Computed values

With r2SCAN meta-GGA, we obtain for delta-tantalum oxynitride a formation energy from the elements of -2.10 eV/atom.

With r2SCAN+rVV10, we obtain for KTlAu₂I₄ in I422 a formation energy from the elements of -0.58 eV/atom.

With DFT (PBE), we obtain for PuPtAu in Imma a formation energy from the elements of -0.60 eV/atom.

With r2SCAN+rVV10, we obtain for RbRuBrF₅ in P-1 a formation energy from the elements of -2.10 eV/atom.

With r2SCAN+rVV10, we obtain for KTlBr₂ in R-3m a formation energy from the elements of -1.45 eV/atom.

With r2SCAN+D4, we obtain for P2S8 in Cc a formation energy from the elements of -0.07 eV/atom.

With DFT (PBE), we obtain for AgFe2O2(AsO4) in Fdd2 a formation energy from the elements of -1.07 eV/atom.

With DFT (PBEsol), we obtain for CoIr2Zn in P-6m2 a formation energy from the elements of -0.06 eV/atom.

With r2SCAN meta-GGA, we obtain for CsH in I4/m a formation energy from the elements of -0.20 eV/atom. In the lab, CsH (Fm-3m) shows a formation enthalpy of -13 kcal/mol.

Calculations on KAgTe in P63/mmc with DFT (PBE) yield a formation energy from the elements of -0.66 eV/atom.

Calculations on TaNb3B4 in Pmm2 with DFT (PBE) yield a formation energy from the elements of -0.81 eV/atom.

With r2SCAN+U, we obtain for Na₂NiRuO₆ in P2₁/c a formation energy from the elements of -1.20 eV/atom.

Calculations on NaWF7 in R3 with r2SCAN meta-GGA yield a formation energy from the elements of -2.94 eV/atom.

With r2SCAN meta-GGA, we obtain for NbFeBe₄ in Cmmm (no spin) a formation energy from the elements of -0.08 eV/atom.

Calculations on Cs₂HgI₄ (cesium tetraiodomercurate(II)) in P2₁/m with DFT (PBE) yield a formation energy from the elements of -1.07 eV/atom.

Calculations on ReN₂ (rhenium dinitride) in P2₁/c with r2SCAN meta-GGA yield a formation energy from the elements of 0.03 eV/atom.

Calculations on PdPtSe₂ in Pmna with r2SCAN+rVV10 yield a formation energy from the elements of -0.33 eV/atom.

With r2SCAN meta-GGA, we obtain for FeNi₃ in P6₃/mmc a formation energy from the elements of -0.11 eV/atom.

With r2SCAN0, we obtain for orthorhombic barium fluoride in Pnma a formation energy from the elements of -4.25 eV/atom. As measured, BaF2 (Fm-3m) has a formation enthalpy of -4.176 eV/atom (298 K, experimental value from the JANAF tables).

Calculations on CsCd₄P₃ in P4/mmm with r2SCAN meta-GGA yield a formation energy from the elements of -0.30 eV/atom.

With HSE06 hybrid DFT, we obtain for H₂Si₂CO₃ in P2₁ a formation energy from the elements of -1.74 eV/atom.

Calculations on Cs₂ZnSiO₄ in Imm2 with r2SCANh yield a formation energy from the elements of -2.24 eV/atom.

With r2SCAN+U, we obtain for Y₂Cr₃O₁₂ (yttrium chromate(VI)) in I-4 (no spin) a formation energy from the elements of -2.32 eV/atom.

Calculations on NiRh₂O₆ in P4₂/mnm with r2SCAN+U yield a formation energy from the elements of -0.94 eV/atom.

With r2SCAN meta-GGA, we obtain for TeO₂ (tellurium dioxide) in Pc a formation energy from the elements of -1.02 eV/atom. Experimentally, TeO2 (P41212) has a formation enthalpy of -77.69 kcal/mol (298 K).

With HSEsol, we obtain for Cs₄RbBr₅ in Immm a formation energy from the elements of -1.92 eV/atom.

Calculations on TiCuSiP in P4/nmm with r2SCAN meta-GGA yield a formation energy from the elements of -0.61 eV/atom.

With r2SCAN meta-GGA, we obtain for Cu2MgAl2Te5 in C2 a formation energy from the elements of -0.53 eV/atom.

Calculations on CsNpO₄ in P2₁/c with DFT (PBE) yield a formation energy from the elements of -2.47 eV/atom.

With r2SCAN meta-GGA, we obtain for Fe₃Os₂ in R-3m a formation energy from the elements of 0.15 eV/atom.

Calculations on Sc5Pt3 in P63/mcm with r2SCAN meta-GGA yield a formation energy from the elements of -1.09 eV/atom.

Calculations on RbBr·H₂O in Pmma with r2SCAN+D3 yield a formation energy from the elements of -1.41 eV/atom.